Computed values

When α-As2Te3 (C2/m) is calculated with rev-vdW-DF2, the elastic tensor component C33 is 46.9 GPa, the elastic tensor component C44 is 42.1 GPa and the elastic tensor component C66 is 15.3 GPa. When C15 TaV2 (Fd-3m) is calculated with MS2, the elastic tensor component C33 is 267 GPa, the elastic tensor component C44 is 32.1 GPa and the elastic tensor component C66 is 32.1 GPa. We ran r²SCAN+D3 on FeOCl (iron oxychloride) (No. 59) and found that its elastic tensor component C33 is 30.0 GPa, its elastic tensor component C44 is 11.5 GPa and its elastic tensor component C66 is 56.1 GPa. When B2 TiNi (Pm-3m) is calculated with OFR2, the elastic tensor component C33 is 204 GPa, the elastic tensor component C44 is 49.7 GPa and the elastic tensor component C66 is 49.7 GPa. Measurements on it find a C44 of 40 GPa (B2). When EuB6 (europium hexaboride) (No. 221) is calculated with r²SCANh, the elastic tensor component C33 is 454 GPa, the elastic tensor component C44 is 75.4 GPa and the elastic tensor component C66 is 75.4 GPa. Experimentally, it has a C44 of 60 GPa (single crystal, 200 K, ultrasonic). We ran LDA on rock-salt niobium carbide (No. 225) and found that its elastic tensor component C33 is 749 GPa, its elastic tensor component C44 is 181 GPa and its elastic tensor component C66 is 181 GPa. In experiments on NbC (Fm-3m), the C44 is 150 GPa (rock salt, single crystal). When tetragonal tungsten disilicide is calculated with vdW-DF3-opt2, the elastic tensor component C33 is 534 GPa, the elastic tensor component C44 is 200 GPa and the elastic tensor component C66 is 204 GPa. Experimentally, it has a C33 of 552.3 GPa, a C44 of 211.6 GPa and a C66 of 217.5 GPa. We ran SCAN on skutterudite LaRu4P12 and found that its elastic tensor component C33 is 322 GPa, its elastic tensor component C44 is 116 GPa and its elastic tensor component C66 is 116 GPa. We ran GGA-PBEsol on wolframite indium tantalate and found that its elastic tensor component C33 is 294 GPa, its elastic tensor component C44 is 74.2 GPa and its elastic tensor component C66 is 71.8 GPa. When scheelite zirconium germanate is calculated with BLYP, the elastic tensor component C33 is 244 GPa, the elastic tensor component C44 is 61.7 GPa and the elastic tensor component C66 is 99.3 GPa. We ran rev-vdW-DF2 on β-dimolybdenum nitride and found that its elastic tensor component C33 is 401 GPa, its elastic tensor component C44 is 55.2 GPa and its elastic tensor component C66 is 152 GPa. When half-Heusler GdPdBi is calculated with HSE06+D3, the elastic tensor component C33 is 164 GPa, the elastic tensor component C44 is 49.9 GPa and the elastic tensor component C66 is 49.9 GPa. We ran BLYP on Ti2AlN (No. 194) and found that its elastic tensor component C33 is 259 GPa, its elastic tensor component C44 is 112 GPa and its elastic tensor component C66 is 108 GPa. When WB4 (P63/mmc) is calculated with BEEF-vdW, the elastic tensor component C33 is 964 GPa, the elastic tensor component C44 is 152 GPa and the elastic tensor component C66 is 220 GPa. We ran r²SCAN+D3 on orthorhombic perovskite sodium manganese trifluoride and found that its elastic tensor component C33 is 96.7 GPa, its elastic tensor component C44 is 21.4 GPa and its elastic tensor component C66 is 28.3 GPa. We ran r²SCAN0 on BeAlSiO4(OH) (No. 14) and found that its elastic tensor component C33 is 343 GPa, its elastic tensor component C44 is 115 GPa and its elastic tensor component C66 is 87.2 GPa. When zinc-blende CdSe (F-43m) is calculated with PBE0, the elastic tensor component C33 is 64.0 GPa, the elastic tensor component C44 is 23.9 GPa and the elastic tensor component C66 is 23.9 GPa. When rock-salt ytterbium monosulfide is calculated with BEEF-vdW, the elastic tensor component C33 is 139 GPa, the elastic tensor component C44 is 36.1 GPa and the elastic tensor component C66 is 36.1 GPa. We ran r²SCAN+rVV10 on bixbyite yttrium oxide and found that its elastic tensor component C33 is 225 GPa, its elastic tensor component C44 is 74.8 GPa and its elastic tensor component C66 is 74.8 GPa. In the lab, Y2O3 (Ia-3) shows a C44 of 74.6 GPa (single crystal, 295 K, Brillouin spectroscopy). When hcp technetium (No. 194) is calculated with HSE06+D3, the elastic tensor component C33 is 674 GPa, the elastic tensor component C44 is 112 GPa and the elastic tensor component C66 is 147 GPa. When cubic strontium fluoride is calculated with BEEF-vdW, the elastic tensor component C33 is 108 GPa, the elastic tensor component C44 is 25.3 GPa and the elastic tensor component C66 is 25.3 GPa. Measurements on SrF2 (Fm-3m) find a C44 of 31.28 GPa (fluorite, single crystal, 300 K, ultrasonic). We ran RPBE on 3C-SiC (F-43m) and found that its elastic tensor component C33 is 374 GPa, its elastic tensor component C44 is 234 GPa and its elastic tensor component C66 is 234 GPa. When it is measured, the C44 is 236 GPa. We ran revPBE+D3 on Ti3GeC2 MAX phase and found that its elastic tensor component C33 is 370 GPa, its elastic tensor component C44 is 162 GPa and its elastic tensor component C66 is 146 GPa. We ran GGA-PBEsol on beta-GaS (P63/mmc) and found that its elastic tensor component C33 is 10.9 GPa, its elastic tensor component C44 is 3.9 GPa and its elastic tensor component C66 is 41.5 GPa. Measurements on it find a C33 of 36 GPa, a C44 of 12 GPa (single crystal) and a C66 of 44.3 GPa (Brillouin scattering by Polian et al.). When ulexite (NaCaB5O6(OH)6·5H2O) is calculated with PBE0, the elastic tensor component C33 is 61.9 GPa, the elastic tensor component C44 is 16.8 GPa and the elastic tensor component C66 is 12.4 GPa. When hcp gadolinium is calculated with BEEF-vdW, the elastic tensor component C33 is 64.8 GPa, the elastic tensor component C44 is 19.0 GPa and the elastic tensor component C66 is 21.4 GPa. Experiment gives it a C33 of 71.55 GPa (295 K, measured values compiled by Hearmon) and a C44 of 20.8 GPa (single crystal). When InSb (indium antimonide) is calculated with HSE06+D3, the elastic tensor component C33 is 71.8 GPa, the elastic tensor component C44 is 33.6 GPa and the elastic tensor component C66 is 33.6 GPa. When InSb (F-43m) is measured, the C44 is 30.2 GPa (cubic, single crystal, 298 K). We ran r²SCANh on zinc-blende GaSb (F-43m) and found that its elastic tensor component C33 is 90.1 GPa, its elastic tensor component C44 is 46.9 GPa and its elastic tensor component C66 is 46.9 GPa. When it is measured, the C44 is 43.2 GPa (300 K). We ran GGA-PBE on HfGeO4 (hafnium germanate) (No. 88) and found that its elastic tensor component C33 is 295 GPa, its elastic tensor component C44 is 69.3 GPa and its elastic tensor component C66 is 98.1 GPa. When filled skutterudite PrRu4P12 is calculated with SCAN, the elastic tensor component C33 is 324 GPa, the elastic tensor component C44 is 115 GPa and the elastic tensor component C66 is 115 GPa. We ran B3LYP on antifluorite magnesium plumbide and found that its elastic tensor component C33 is 74.7 GPa, its elastic tensor component C44 is 31.5 GPa and its elastic tensor component C66 is 31.5 GPa. Measurements on it find a C44 of 30.9 GPa. We ran AM05 on ZnSe (zinc selenide) and found that its elastic tensor component C33 is 86.6 GPa, its elastic tensor component C44 is 40.1 GPa and its elastic tensor component C66 is 40.1 GPa. In experiments on it, the C44 is 44.1 GPa (cubic ZnS structure).